First-principles data

Crystal & Symmetry & Case & measured & Theory & Remark & Result \\
\hline
orthorhombic Tl$_{2}$BaSe$_{4}$ & Cccm, no. 66 & - & - & DFT-PBEsol & - & average volume per atom 31.4 Å^3/atom \\
orthorhombic GaInMo$_{2}$O$_{8}$ & Imm2, no. 44 & - & - & HISS & - & average volume per atom 11.1 Å^3/atom \\
Rh7Sn & Fm-3m & - & - & GFN1-xTB (tight binding) & - & v$_{L}$ (polycrystal) 5.307 km/s; polycrystalline transverse sound velocity 2.888 km/s; θ$_{D}$ from the mean sound velocity 398.4 K \\
InGa2Al2As5 & Cm & - & - & evGW@r2SCAN & - & calculated smallest direct gap 1.883 eV \\
trigonal PbGeSi$_{4}$ & P3m1, no. 156 & - & - & DFT-HSE06 & - & density of states N(E) averaged over approximately E$_{F}$ ± 0.4 eV 0.087 states/eV per atom; G$_{VRH}$ 45.21 GPa; VRH Young's modulus 112.3 GPa; elastic tensor component C$_{11}$ 133.9 GPa; elastic tensor component C$_{12}$ 46.72 GPa; elastic tensor component C$_{13}$ 33.23 GPa \\
Cs2CaH4 & I4/mmm & - & a = 4.597, c = 15.528 Å (diffraction) & DFT-r2SCAN & - & lattice parameter a 4.591 Å; unit-cell parameter c 15.52 Å; mass per unit volume 3.147 g/cm3; mean nearest-neighbour distance 2.545 Å \\
trigonal Al$_{2}$GaAs$_{2}$Sb & P3m1, no. 156 & - & - & DFT-r2SCAN & without LO-TO splitting & maximum zone-center phonon frequency (no LO-TO splitting) 371 1/cm \\
YAlN2 & P3m1 & +1.5% uniaxial strain along [1-100] & - & DFT-PBEsol & - & average volume per atom 14.2 Å^3/atom \\